Calculated properties

At the HSE06 level, K2Ti2O5 in No. 12 shows a calculated smallest direct gap of 5.20 eV, a calculated density of 2.99 g cm⁻³ and an E_hull (compound itself excluded from the hull) of -15 meV per atom. At the r2SCAN+rVV10 level, BeGaF5 in No. 15 shows a calculated smallest direct gap of 7.41 eV. At the HSE06 level, KAgRe2O8 in No. 82 shows a calculated smallest direct gap of 4.19 eV. At the HSE06 level, MgSbS2Br in C2/m shows a calculated smallest direct gap of 2.75 eV. According to HSE06, ordered Ga1.5Al0.5O3 in No. 146 has a calculated smallest direct gap of 5.48 eV, a calculated density of 5.91 g cm⁻³ and an E_hull (compound itself excluded from the hull) of 27 meV per atom. Measurements on Ga1.5Al0.5O3 (alloy, monoclinic beta, C2/m) find a band gap of 5.15 eV (film, XPS energy loss onset). According to HSE06, Ba2BiBrCl6 in No. 44 has a calculated smallest direct gap of 3.50 eV. According to HSE06, Cs4Ti4Ge3O16 in No. 160 has a calculated smallest direct gap of 4.97 eV. At the HSE06 level, NaSbTe2 in No. 9 shows a calculated smallest direct gap of 0.90 eV. Measurements on NaSbTe2 (alloy, Fm-3m) find a band gap of 0.47 eV.